formula & space group & case & functional & remark & result & experiment \\
\hline
lithium titanium chromium fluoride Li$_{6}$TiCr$_{2}$F$_{18}$ & P-3m1, trigonal & - & PBE+U & - & energy of formation -3.12 eV/atom & - \\
Ge2 S1 Se1 & P2$_{1}$/m, monoclinic & under biaxial strain of +2.4% in the (001) plane & GW (G₀W₀@PBE) & - & calculated smallest direct gap 1.523 eV & unstrained Ge2 S1 Se1 (alloy, Pnma): smallest direct gap = 1.38 eV (polarised absorption and photoreflectance) \\
indium aluminum antimonide InAl$_{2}$Sb$_{3}$ & P3m1, trigonal & - & DFT-PBE & - & calculated smallest direct gap 0.444 eV & - \\
IrCuAl$_{2}$ intermetallic & P4/mmm, tetragonal & external pressure of 2 GPa & LAK & - & density of states within about 0.2 eV of the Fermi level 0.253 states/eV per atom; mean Fermi velocity 7.022 10⁵ m/s & - \\
hafnium zirconium sulfide HfZrS$_{4}$ & - & nanosheet, biaxial in-plane strain ε = +0.75% & DFT-PBE & - & electron affinity 5.20 eV & - \\
scandium gallium nitride ScGaN$_{2}$ & P3m1, trigonal & - & DFT-PBE & - & volume 13.2 Å³/atom & - \\
MoMn intermetallic & Cmmm, orthorhombic & uniaxial [100] strain of -1% & DFT-PBEsol & - & longest distance from Mn to its first shell of neighbours 3.039 Å; mean transverse strain 0.369 % & - \\
scandium oxide Sc$_{2}$O$_{3}$ & R-3c, rhombohedral & uniaxial [0001] strain of -1% & hybrid DFT (HSE06) & - & calculated smallest direct gap 6.230 eV & unstrained Sc2O3 (Ia-3): optical gap = 5.65 eV (polycrystal, Tauc analysis of the UV absorption edge) \\
lanthanum magnesium bismuth antimonide LaMgBiSb & P4/nmm, tetragonal & - & PET-OMat-S (machine-learned potential) & - & volume 29.1 Å³/atom & - \\
VCuCl2F & P2/m & - & HSEsol & not the ground state & calculated band gap 2.18 eV & - \\
3C-SiC & F-43m & -1.2% uniaxial strain along [001] & HSE06@PBE & - & calculated band gap 2.08 eV & unstrained SiC (F-43m): band gap = 2.3 eV \\
C1 O8 Sn3 & C2, monoclinic & - & DFT (r2SCAN) & - & mean electron mass 0.34 m_e & - \\
nickel oxide NiO & P4$_{2}$/mmc, tetragonal & uniaxial [100] strain of -1% & SevenNet-l3i5 (machine-learned potential) & - & lowest optical phonon at the zone centre (negative if imaginary) 102.3 cm⁻¹ & - \\
Cd1 S1 Se1 Zn1 & P3m1, trigonal & - & DFT-PBEsol & - & lattice constant a 4.009 Å; lattice constant c 6.716 Å; density 5.130 g/cm³; mean distance to the nearest neighbour 2.437 Å & - \\
hexagonal WO$_{3}$ & P6/mmm, hexagonal & uniaxial [11-20] strain of -0.5% & DFT-PBE & - & energy relative to the unstrained cell 0.492 meV/atom; uniaxial stress, positive in tension -1.769 GPa & - \\
tetragonal BaTiO$_{3}$ & P4mm, tetragonal & +3% biaxial strain in (110), no Poisson relaxation & DFT-PBEsol & - & calculated band gap 1.70 eV & unstrained BaTiO3 (tetragonal, P4mm): band gap = 3.2 eV \\